Simulation summary

Formula	Space group	Case	Functional	Remark	Formation enthalpy [eV atom⁻¹]	experiment
Nb₂C	No. 164	-	PET-OMat-S (machine-learned potential)	-	-0.50	Nb2C (cph metal sublattice): formation enthalpy -195 kJ/mol (298 K)
FeNi₇	No. 187	-	r²SCAN	-	0.02	-
V₄O₂H₇F	No. 1	-	vdW-DF2	doubtful: it includes the strain energy of another functional's geometry	-0.79	-
Zr₄Se₃Te₅	No. 6	two-dimensional (2D) nanosheet, 1 layer thick	rev-vdW-DF2	-	-0.97	-
Cs₂BaSrTe₂F₂	No. 99	-	vdW-DF3-opt2	-	-2.16	-
CaRhN	No. 123	-	r2SCAN+SOC	-	-0.72	-
In5GaAl4P6Sb4	Cm	-	PET-OMat-S (machine-learned potential)	-	-0.20	-
Y3Pd2Zn	P-3m1	-	PET-MAD-S 1.6 (machine-learned potential)	-	-0.74	-
Ti6RuCu5	Cmm2	-	GGA-PBEsol	-	-0.16	-
MgCu₂SiSTe₃	No. 8	-	LDA	-	-0.36	-
TiAlNb₂C₄	No. 12	-	OFR2	doubtful: it includes the strain energy of another functional's geometry	-0.54	-
Mg2Au3Ag4	C2/m	-	WC	doubtful: it includes the strain energy of another functional's geometry	-0.29	-
SrGa₂S₄	No. 97	-	r²SCAN	-	-1.35	-
La₂CuPd₅Al	No. 8	-	GGA-PBEsol	-	-0.71	-
rock-salt CeSb	-	-	HSE	doubtful: it includes the strain energy of another functional's geometry	-1.79	formation enthalpy -253 kJ/mol (powder, 300 K, calorimetry)
K₂HgGeSe₄	No. 121	-	vdW-DF3-opt1	doubtful: it includes the strain energy of another functional's geometry	-0.71	-
K₃ScH₂F₄	No. 12	-	HSE	-	-2.42	-
YNi4GaAl2	R-3m	-	r²SCAN	-	-0.52	-
SrAg₂Zn	No. 160	-	r2SCAN+rVV10	-	-0.17	-
Ba₃PdO₄	No. 139	-	MACE-MPA-0 (machine-learned potential)	-	-2.09	-
Nb2O5	Pmmn	-	SOGGA	doubtful: it includes the strain energy of another functional's geometry	-2.68	Nb2O5 (phase not stated): formation enthalpy -454 kcal/mol (298 K)
Ge₄Zn₂O₄Br₃Cl	No. 1	-	GAM	doubtful: it includes the strain energy of another functional's geometry	-0.95	-
Ir3PtAl4	P4/mmm	-	MS-PBEl	doubtful: it includes the strain energy of another functional's geometry	-1.00	-
ScPtNiSn	No. 216	-	HSE	doubtful: it includes the strain energy of another functional's geometry	-0.87	-
K₂Al₂SeSTe₂	No. 5	-	GGA-PBEsol	-	-0.92	-
RhPtNi₂Ge₂	No. 99	-	TPSS	doubtful: it includes the strain energy of another functional's geometry	-0.45	-
LiSnS₂	No. 166	-	PET-MAD-S 1.6 (machine-learned potential)	-	-0.84	-
Bi3Se3O	P63/m	-	GGA-PBEsol	-	-0.50	-
Ga₂B₅N₆P	No. 160	-	GGA-PBEsol	-	-0.54	-
As2S3	C2/m	-	r2SCAN+D3(BJ)	-	-0.16	As2S3 (α, orpiment, P21/c): formation enthalpy -85.8 kJ/mol (298.15 K)
Ta₂Pt	No. 139	-	TM	doubtful: it includes the strain energy of another functional's geometry	-0.41	-
Pd₈AgGa₂	No. 12	-	r²SCAN	-	-0.37	-